Calculated properties

Crystal  Space group  Case  Theory  Bulk modulus [GPa]  lab value
PaCeRa2O6  C2/m, no. 12  -  r2SCAN  113  -
ZrCuSi2  P4/nmm  -  PBE  131  -
ZrHgS2  P63/mmc, no. 194  without spin polarization  r2SCAN  22  -
Co2TbB2  I4/mmm, no. 139  -  PBE  146  -
Be2MgN2  Fddd, no. 70  -  PBE  177  -
AlN  Fm-3m, no. 225  -  PBE  252  bulk modulus = 295 GPa (powder, diamond anvil cell equation of state)
Ni6Ge2Si  P-62m, no. 189  -  PBE  154  -
Pb3Ir2Te3  R-3  -  r2SCAN+rVV10  83  -
AmCaLi2H6  Fm-3m, no. 225  -  r2SCAN  52  -
TaIrSi  Pnma  -  r2SCAN  279  -
PtAu5In2  Pmm2  -  r2SCAN  139  -
NaCl-type CsCl  -  -  r2SCAN  14  CsCl (CsCl structure, Pm-3m): bulk modulus = 17.3 GPa (300 K)